First-principles data

We ran DFT-r2SCAN on the (010) surface of CdZn4S3Te2 (space group Imm2) (6.1 Å film) and found that its mean distance to the nearest neighbour is 2.397 Å, its distance between the film's outermost nuclei is 4.769 Å and its shortest distance between two atoms is 2.287 Å.

When a neutral S vacancy (site 2 of 9) in trigonal Zr2Hf3S9Se (space group No. 156) (45-atom simulation cell, with respect to the elemental phases) is calculated with rVV10, the defect formation energy is 3.57 eV.

When Ag substituting for Ir (site 1 of 2) in CrRuIr6 (space group P4/mmm) (1 in 24) is calculated with DFT-PBEsol, the substitution energy is 1.80 eV.

We ran DFT-PBEsol on a neutral Hf-on-vanadium antisite in trigonal VHf2N3 (space group No. 164) (24-atom simulation cell, with respect to the elemental phases) (remark: doubtful) and found that its defect formation energy is -1.39 eV.

We ran PBEsol+DMFT on the (10-11) face of rhombohedral Fe6V7 (space group No. 166) (4.0 Å thick) and found that its largest lasting moment of a d shell in the paramagnet is 1.645 μB, its largest instantaneous moment of a d shell is 2.303 μB and its mass enhancement of the quasiparticles is 2.724.

When cubic PbCd3S4 (space group No. 221) is calculated with DFT (LDA), the energy of formation is -0.62 eV per atom.

We ran vdW-DF2 on a neutral Al vacancy (site 4 of 4) in monoclinic HfAl6SrO12 (space group No. 5) (supercell size: 40 atoms) and found that its net spin moment of the cell is 3 μB and its largest spin moment on one atom is 0.392 μB.

When cubic Co3RhN (space group No. 221) is calculated with PBEsol+DMFT, the largest lasting moment of a d shell in the paramagnet is 0.820 μB and the largest instantaneous moment of a d shell is 1.643 μB.

When the (100) face of monoclinic rubidium tin trichloride (space group No. 11) (10.9 Å thick) is calculated with rSCAN, the calculated band gap is 3.72 eV.

When monoclinic AgCu3Sb4 (space group No. 8) is calculated with DFT-r2SCAN (remark: doubtful: it includes the strain energy of another functional's geometry), the energy of formation is 0.19 eV per atom.

Experimentally, MgSiN2 (Pna21) has a band gap of 5.6 eV (wurtzite-type superstructure, orthorhombic, powder, X-ray absorption and emission spectroscopy). We ran TPSSh on orthorhombic magnesium silicon nitride (space group No. 33) and found that its calculated widest gap near the Fermi level is 5.017 eV and its calculated gap between filled and empty levels is 5.017 eV.

We ran DFT-HSE06 on orthorhombic ordered PbSe0.5Te0.5 (space group No. 31) and found that its volume is 32.4 Å³ per atom.